crystal & space group & system & measured & functional & remark & result \\
\hline
B-Ta$_2$O$_5$ & - & - & a = 12.785, b = 4.854, c = 5.528 Å (X-ray powder diffraction, on the paper's own axes); Ta2O5 (rhombic): density 8.2 g/cm³ & PBE & - & density 8.444 g/cm³; lattice constant b 4.928 Å; lattice constant c 5.595 Å; β of the conventional cell 103.1 °; mean distance from the Ta site to its 6 nearest neighbours 2.018 Å \\
TaTiBa$_2$O$_6$ & P4/mmm & - & - & MS2 & doubtful: it includes the strain energy of another functional's geometry & formation energy -3.18 eV per atom \\
ordered AlAs$_{0.5}$Sb$_{0.5}$ & R3m & - & - & PBEsol & - & hole mass (harmonic mean over directions) 0.194 m_e; shear modulus (Hill average) 33.12 GPa; Young's modulus (Hill average) 84.16 GPa; elastic constant C11 110.3 GPa; elastic constant C12 38.22 GPa \\
Hf$_2$LaNaO$_6$ & I$\bar{4}$2m & +2% uniaxial strain along [001], other dimensions held & - & PBEsol & - & computed band gap 4.01 eV \\
ordered Hf$_{0.75}$Zr$_{0.25}$O$_2$ & Pmm2 & -1% uniaxial strain along [001] & - & LDA & - & energy relative to the unstrained cell 1.340 meV/atom; uniaxial stress, positive in tension -3.724 GPa \\
AgAuPd$_2$ & Fm$\bar{3}$m & on the lattice of Pd2AuIn & - & vdW-DF-cx & doubtful & density of states within about 0.2 eV of the Fermi level 0.493 states/eV per atom; mean Fermi velocity 3.230 10⁵ m/s \\
BC$_2$P & Pmm2 & - & - & PBEsol & - & shear modulus (Hill average) 261.8 GPa; Young's modulus (Hill average) 588.9 GPa; Poisson's ratio (Hill average) 0.125; Vickers hardness (empirical estimate) 39.53 GPa; longitudinal speed of sound in a polycrystal 13.56 km/s; transverse speed of sound in a polycrystal 8.876 km/s \\
Ni$_3$CoSi$_2$ & Pmc2$_1$ & - & - & LDA & - & volume 10.3 Å³ per atom \\
CrSi2-type TaGe$_2$ & - & +0.75% biaxial strain in the (0001) plane & unstrained TaGe2 (P6222): volume 15.79 Å³/atom (diffraction) & PBEsol & - & volume 16.0 Å³ per atom \\
monoclinic ZrLi$_2$O$_3$ & - & - & - & mBJ & doubtful & hole mass (harmonic mean over directions) 1.711 m_e \\
ordered AlP$_{0.5}$As$_{0.5}$ & R$\bar{3}$m & - & - & LDA & - & density of states at the Fermi level 0.319 states/eV per atom \\
B1 AgCl & - & - & highest zone-centre phonon 105 cm⁻¹ (290 K, far-infrared reflection) & PET-MAD-S 1.6 (machine-learned potential) & without LO-TO splitting & highest zone-center phonon frequency 118 cm⁻¹ \\
B$_2$NP & P$\bar{6}$m2 & - & - & rVV10 & - & lowest optical phonon at the zone centre (negative if imaginary) -177.9 cm⁻¹ \\
AlB3N4 & C2/m & - & - & rev-vdW-DF2 & - & computed smallest direct gap 2.627 eV \\
TiF$_2$Br$_2$ & Cmmm & +1.6% biaxial strain in the (010) plane & - & PBE+D3(BJ) & - & lattice constant a 3.974 Å; lattice constant b 16.01 Å; lattice constant c 3.969 Å; density 3.232 g/cm³; mean distance to the nearest neighbour 2.150 Å; shortest distance from Ti to its first shell of neighbours 1.985 Å \\
TaWSi4 & Cmmm & -1.5% uniaxial strain along [001] & - & r2SCAN & - & volume 13.8 Å³ per atom \\
gamma-AlTi & P4/mmm & at 6 GPa & AlTi (tetragonal P4/mmm): a = 2.826, c = 4.074 Å (phase in multiphase Dy-doped Ti-Al alloy, XRD Rietveld refinement); AlTi (γ, tetragonal, P4/mmm) at ambient pressure: density 3.84 g/cm³ & PBEsol & - & lattice constant a 2.755 Å; lattice constant c 3.969 Å; density 4.126 g/cm³; mean distance to the nearest neighbour 2.755 Å; shortest distance from Ti to its first shell of neighbours 2.755 Å; longest distance from Ti to its first shell of neighbours 2.781 Å \\
VSnS$_4$ & P$\bar{6}$m2 & - & - & PET-OMat-S (machine-learned potential) & doubtful: it includes the strain energy of another functional's geometry & formation energy -0.36 eV per atom \\
OsCa$_2$O$_4$ & Cmce & - & - & LDA & - & net magnetic moment 0.00 μB per atom \\
InTe & Fm-3m & -3% uniaxial strain along [001] & - & PBEsol & - & density of states within about 0.2 eV of the Fermi level 0.451 states/eV per atom; mean Fermi velocity 9.904 10⁵ m/s; uniaxial stress, positive in tension -3.367 GPa \\
ZrSn$_3$S$_4$Se$_4$ & P$\bar{3}$m1 & on the lattice of Sn3GeS4Se4 & - & rev-vdW-DF2 & - & hole mass (harmonic mean over directions) 0.526 m_e \\
δ-HAlO$_2$ & Pmn2$_1$ & - & - & PBEsol & - & computed smallest direct gap 5.967 eV \\
ordered SnS$_{0.5}$Se$_{1.5}$ & P$\bar{3}$m1 & +0.5% biaxial strain in the (0001) plane & - & LDA & - & mean electron effective mass 0.32 electron masses \\
GaN & - & +3% biaxial strain in the (11-20) plane & unstrained GaN (P63mc): volume 11.52 Å³/atom (diffraction) & MACE-MPA-0+D3(BJ) (machine-learned potential) & - & volume 11.9 Å³ per atom \\
La$_2$NP & R$\bar{3}$m & -1.5% biaxial strain in the (0001) plane & - & PBE & - & computed band gap 0.00 eV \\
W$_3$NbO$_8$ & Cm & - & - & MACE-MPA-0 (machine-learned potential) & without LO-TO splitting & highest zone-center phonon frequency 722 cm⁻¹ \\
AgZn2GaS4 & Pmn21 & on the lattice of AgCd2GaS4 & - & PBEsol & - & mean distance to the nearest neighbour 2.411 Å; mean distance from the Zn site to its 4 nearest neighbours 2.431 Å \\
FeCa$_2$Rb$_2$O$_4$ & C2/m & - & - & PBE+U & - & largest spin moment on one atom 3.750 μB \\
HfSiC2 & P3m1 & - & - & SevenNet-l3i5 (machine-learned potential) & - & shear modulus (Hill average) 52.25 GPa; Young's modulus (Hill average) 141.9 GPa; elastic constant C11 270.8 GPa; elastic constant C12 115.2 GPa; elastic constant C13 105.6 GPa; elastic constant C33 304.6 GPa \\
ordered Hf$_{0.75}$Ti$_{0.25}$S$_2$ & P2/m & - & - & PBE+D3(BJ) & - & mean distance from the Ti site to its 6 nearest neighbours 2.444 Å \\
AlGaO$_3$ & Imma & - & - & PBEsol & - & formation energy -2.40 eV per atom \\
ScLaO$_3$ & P3m1 & - & ScLaO3 (Pnma): band gap 6.0 eV (onset of optical conductivity) & HSE06 & - & computed band gap 5.09 eV \\